barium scandium oxide (Ba2Sc2O5) [Pbam, No. 55]
functional: r2SCAN
electron polaron level below the CBM: 1.75 eV
energy gain on self-trapping of an excess electron: 0.22 eV
depth of the self-trapped electron level on Ba: 0.00 eV

iron cobalt germanide (FeCo3Ge) [Cmcm, No. 63], (110) surface plane
functional: r2SCAN
surface formation energy: 2.23 J/m^2

niobium arsenide (NbAs) [Fm-3m, No. 225]
functional: r2SCAN
density ρ: 7.67 g/cm³
crystal binding energy relative to isolated atoms: 4.99 eV/atom
density of states at the Fermi level: 0.863 per eV per atom
experiment: NbAs (tetragonal, I41md): density = 7.93 g/cm³

L11 PtCu [R-3m, No. 166]
functional: r2SCAN
formation energy: -0.19 eV/atom

B2 Ca1 Ge1 O6 [R-3, No. 148], neutral O monovacancy, in the oxygen-rich limit
functional: r2SCAN
formation enthalpy: 5.84 eV

sodium aluminum antimonide (Na7Al2Sb5) [P2_1/m, No. 11]
functional: HSE06
calculated bandgap: 0.76 eV

CaMg2As2 [P-3m1]
functional: DD-r2SCANH with spin-orbit coupling
difference between the lowest direct and fundamental band gaps (E_dir − Eg) in DD-r2SCANH: 0.70 eV

As1 Ge16 P32 Zn15 [I-4, No. 82], treated as non-magnetic
functional: r2SCAN
formation energy: -0.23 eV/atom

chalcopyrite ZnSnP2, (110) surface plane
functional: r2SCAN+rVV10
ionization energy: 5.38 eV
experiment: ZnSnP2 (I-42d): ionisation energy = 5.2 eV

Mg3InGaO6 [R3m]
functional: r2SCAN
density ρ: 4.55 g/cm³
energy above the convex hull of competing phases: 52 meV per atom
crystal binding energy relative to isolated atoms: 4.97 eV/atom

Cu2Al2TeSe3 [C2]
functional: the study of doping limits (r2SCAN+rVV10, against HSE06's band edges)
n-type pinning energy below the CBM: 1.13 eV
p-type dopability limit above the valence band edge: 0.01 eV

intermetallic Ti5Rh6Cu [Immm, No. 71]
functional: r2SCAN
formation energy: -0.76 eV/atom